BaAg2GaGe (P4/nmm) / r²SCAN / lattice constant a: 4.602 Å / lattice constant c: 10.94 Å
CdMg3P3Rb (Pmm2, No. 25) / HSE06 / lattice constant a: 4.351 Å / lattice constant b: 4.369 Å / lattice constant c: 10.38 Å / density: 3.061 g/cm³ / mean distance to the nearest neighbour: 2.718 Å / mean distance from Rb to its 20 nearest neighbours: 4.058 Å
orthorhombic copper germanium selenide, Cd_Ge, 1/5 substitution / r²SCAN / lattice constant a: 3.935 Å / lattice constant b: 11.83 Å / lattice constant c: 5.610 Å / mean distance from the doped site to its 4 nearest neighbours: 2.621 Å / change in volume per atom: 0.878 %
Mo2S8SnV (P3m1, No. 156), In_Mo (site 1 of 2), 1/6 substitution / r²SCAN+rVV10 / lattice constant a: 3.331 Å / lattice constant c: 24.46 Å / mean distance from the doped site to its 6 nearest neighbours: 2.640 Å / change in volume per atom: 2.549 %
AgLaSSrTe2 (Cmcm, No. 63) / HSE06 / lattice constant a: 4.463 Å / lattice constant b: 14.60 Å / lattice constant c: 10.93 Å / density: 5.795 g/cm³ / mean distance to the nearest neighbour: 2.824 Å / shortest distance between two atoms: 2.646 Å
ordered Sn0.5Ge0.5 (P-6m2, No. 187), Si_Ge (site 3 of 3), doped with 4.17% silicon / r²SCAN / lattice constant a: 4.320 Å / lattice constant c: 21.37 Å / mean distance from the doped site to its 4 nearest neighbours: 2.624 Å / change in volume per atom: -0.230 %
Ge3SiSn2 (I-4m2, No. 119) / r²SCAN / lattice constant a: 4.184 Å / lattice constant c: 17.87 Å
MgLa2GeO6 (R-3), Ni substituting for Ge, 1 in 4 / r²SCAN / lattice constant a: 5.508 Å / lattice constant c: 13.30 Å / mean distance from the doped site to its 6 nearest neighbours: 1.871 Å / change in volume per atom: -0.742 %
P2Pd2Zr (P-3m1, No. 164) / r²SCAN / lattice constant a: 3.902 Å / lattice constant c: 6.276 Å
BaCuSr2 (R3m, No. 160) / r²SCAN / lattice constant a: 4.457 Å / lattice constant c: 32.74 Å
LaAgOSe (P4/nmm) / HSE06 / lattice constant a: 4.132 Å / lattice constant c: 9.405 Å / density: 7.070 g/cm³ / mean distance to the nearest neighbour: 2.577 Å / shortest distance between two atoms: 2.385 Å [experiment: a = 4.125, c = 9.3 Å]
S (sulphur) (P32, No. 145), Be_S (site 1 of 2), 1/27 substitution / r²SCAN+D3(BJ) / lattice constant a: 7.589 Å / lattice constant c: 4.380 Å / mean distance from the doped site to its 2 nearest neighbours: 1.908 Å / change in volume per atom: 0.763 %